{"formula": "cubic TiHfMgSrO6", "sg": "F-43m", "case": "at 2 GPa", "xc": "HSEsol", "calculated band gap [eV]": 3.04}
{"formula": "cubic CdKF3", "xc": "HSE06", "calculated band gap [eV]": 5.07}
{"formula": "tetragonal InLiO2", "sg": "I41/amd", "case": "+3% biaxial strain in the (001) plane, other dimensions held", "xc": "HSE06@PBE", "calculated band gap [eV]": 3.17, "experiment": "unstrained InLiO2 (tetragonal, I41/amd): band gap = 4.0 eV (powder, UV-vis diffuse reflectance)"}
{"formula": "trigonal PtVSSe3", "sg": "P3m1", "case": "+4.5% shear strain between [1-100] and [0001]", "xc": "r²SCAN+D3(BJ)-ATM", "calculated band gap [eV]": 0.00}
{"formula": "orthorhombic Nb5ZrN6", "sg": "Cmmm", "case": "at 6 GPa", "xc": "TPSS", "calculated band gap [eV]": 0.00}
{"formula": "cubic TlCsF3", "sg": "Fm-3m", "xc": "WC", "calculated band gap [eV]": 1.71}
{"formula": "rhombohedral LuYO3", "sg": "R32", "xc": "HSE06", "calculated band gap [eV]": 6.03}
{"formula": "ZrTiO4", "sg": "P21", "xc": "r²SCANh", "calculated band gap [eV]": 3.82, "experiment": "ZrTiO4 (alloy, Pbcn): band gap = 3.65 eV (diffuse reflectance at room temperature)"}
{"formula": "trigonal Zr2S3Te", "sg": "P3m1", "case": "on the lattice of Mo2S3Te", "xc": "HSE06", "calculated band gap [eV]": 0.00}
{"formula": "MoC2", "sg": "I4/mmm", "xc": "PBEsol", "calculated band gap [eV]": 0.00}
{"formula": "monoclinic AgScBr4", "sg": "P2/m", "xc": "HSE06", "calculated band gap [eV]": 2.61}
{"formula": "cubic TiSrO3", "case": "+1.6% biaxial strain in the (001) plane", "xc": "GW (G₀W₀@PBE)", "calculated band gap [eV]": 3.27, "experiment": "unstrained TiSrO3 (perovskite, Pm-3m): band gap = 3.26 eV"}
{"formula": "Ge4STe3", "sg": "Pm", "xc": "HSE06", "remark": "doubtful: the step to a band edge, which was taken from another method's bands, may not hold here", "calculated band gap [eV]": 0.65}
{"formula": "orthorhombic PtK2SeS", "sg": "Pmmm", "xc": "GW (G₀W₀@PBE)", "calculated band gap [eV]": 2.38}
{"formula": "hexagonal TaZrLi", "sg": "P63/mmc", "xc": "LDA+U", "calculated band gap [eV]": 0.00}
{"formula": "monoclinic Mo2SiGe3", "sg": "Pm", "case": "+2% biaxial strain in the (001) plane", "xc": "r²SCAN", "calculated band gap [eV]": 0.00}
{"formula": "rhombohedral CsGeCl3", "case": "-1.5% biaxial strain in the (0001) plane", "xc": "GW (G₀W₀@LDA)", "calculated band gap [eV]": 3.58}
{"formula": "W2TaS5Se", "case": "nanosheet", "xc": "vdW-DF-cx", "calculated band gap [eV]": 0.00}
{"formula": "InGaAl2Sb4", "sg": "P3m1", "case": "-2% biaxial strain in the (0001) plane", "xc": "HSE06", "calculated band gap [eV]": 0.70}
{"formula": "orthorhombic Ti2N2ClBr", "sg": "Pmm2", "case": "-0.75% biaxial strain in the (001) plane", "xc": "PBE+D2", "calculated band gap [eV]": 0.66}
{"formula": "tetragonal PbHfBa2O6", "sg": "P4/mmm", "case": "-2.4% uniaxial strain along [001]", "xc": "r²SCAN", "calculated band gap [eV]": 1.13}
{"formula": "TiPt2Pd", "sg": "P4mm", "xc": "PBEsol", "calculated band gap [eV]": 0.00}
{"formula": "Sn2FeNbO6", "sg": "Pmm2", "case": "+1.6% uniaxial strain along [010]", "xc": "LDA", "calculated band gap [eV]": 0.00}
{"formula": "rhombohedral FeMn2Te3", "sg": "R-3c", "case": "at 8 GPa", "xc": "r²SCAN+rVV10", "calculated band gap [eV]": 0.00}
{"formula": "trigonal ZrTiS4", "sg": "P3m1", "case": "+1.5% uniaxial strain along [11-20], other dimensions held", "xc": "HSE06", "calculated band gap [eV]": 1.00}
{"formula": "Lu2MgS4 thiospinel", "case": "+3.6% biaxial strain in the (001) plane", "xc": "PBE+D3(BJ)", "calculated band gap [eV]": 1.69}
{"formula": "tetragonal InAlSb2", "sg": "P-4m2", "case": "+1.5% uniaxial strain along [001]", "xc": "PBEsol", "calculated band gap [eV]": 0.56}
{"formula": "wurtzite AlN", "sg": "P63mc", "xc": "r²SCAN", "calculated band gap [eV]": 4.93, "experiment": "band gap = 6.0 eV (hexagonal)"}
{"formula": "tetragonal ZnPbSSe", "sg": "P4/mmm", "case": "at 2 GPa", "xc": "PBE", "calculated band gap [eV]": 0.00}
{"formula": "orthorhombic MoWSe4", "sg": "Pmma", "xc": "r²SCAN+rVV10", "calculated band gap [eV]": 0.86, "experiment": "Mo0.5W0.5Se2 (monolayer, P63/mmc): optical gap = 1.57 eV (monolayer, 300 K, photoluminescence)"}
{"formula": "rhombohedral HfLi8O6", "sg": "R-3", "case": "+3% uniaxial strain along [0001]", "xc": "GLLB-SC", "calculated band gap [eV]": 8.73}
{"formula": "B2 AuMn", "sg": "Pm-3m", "case": "+3% biaxial strain in the (111) plane", "xc": "AM05", "calculated band gap [eV]": 0.00, "experiment": "unstrained AuMn (phase not stated): band gap = 0 eV (metallic, no gap)"}